First-principles data

Task: estimate the LDA result for CaCu2As2 in P-3m1, #164.
Answer: formation energy -0.44 eV/atom

Q: What does r2SCAN+rVV10 give for ZnSn4SeTe4 in I4mm, #107?
A: The volume is 29.2 Å³/atom.

Task: estimate the rSCAN result for NbCoSi in F-43m, #216.
Answer: formation energy -0.64 eV/atom

Q: What does HSE06 give for Ca3Sc2Os in P4/mmm, #123?
A: The formation energy is -0.11 eV/atom.

Q: What does r2SCAN give for BaAl2PtSi in I4mm, #107 (in the unit cell of BaMg2PtSi)?
A: The mean distance to the nearest neighbour is 2.765 Å and the mean distance from the Al site to its 4 nearest neighbours is 2.725 Å.

Q: What does WC give for zinc-blende cadmium selenide (+3% (111) biaxial strain)?
A: The volume is 29.3 Å³/atom.
In the lab, unstrained CdSe (P63mc) shows a volume of 28.05 Å³/atom (diffraction).

Task: estimate the r2SCAN result for CsPbSb in P63mc, #186.
Answer: density 5.837 g/cm³, mean distance to the nearest neighbour 3.273 Å, lattice constant a 4.660 Å, lattice constant c 13.97 Å and mean distance from the Cs site to its 7 nearest neighbours 3.950 Å

Q: What does TASK give for Sc2S2Se in Immm, #71 (remark: doubtful)?
A: The hole mass (harmonic mean over directions) is 0.389 m_e.

Task: estimate the SevenNet-0 (machine-learned potential) result for CdPbO3 in R-3, #148.
Answer: shear modulus (Hill average) 33.82 GPa, Young's modulus (Hill average) 91.83 GPa, elastic constant C11 185.9 GPa, elastic constant C12 106.1 GPa, elastic constant C13 72.15 GPa and elastic constant C33 127.2 GPa

Q: What does r2SCAN give for SrO (strontium oxide) in F-43m, #216 (in the unit cell of BaO)?
A: The mean distance to the nearest neighbour is 2.565 Å and the mean distance from the Sr site to its 4 nearest neighbours is 2.565 Å.

Task: estimate the PBEsol result for Cd3S2Se in Immm, #71 (at 0.5 GPa).
Answer: lowest optical phonon at the zone centre (negative if imaginary) 55.07 cm⁻¹

Q: What does HISS give for Ga2Al2PN3 in Pmm2, #25?
A: The computed band gap is 0.98 eV.